Calculated properties

compound & space group & theory & result & experimental value \\
\hline
InAl2As2Sb & I-4m2 & PBEsol & formation energy from the elements -0.23 eV atom⁻¹ & - \\
Ca$_{2}$PI & R$\bar{3}$m & PBEsol & atomic volume 28.6 A^3/atom & volume = 29.75 Å³/atom (diffraction) \\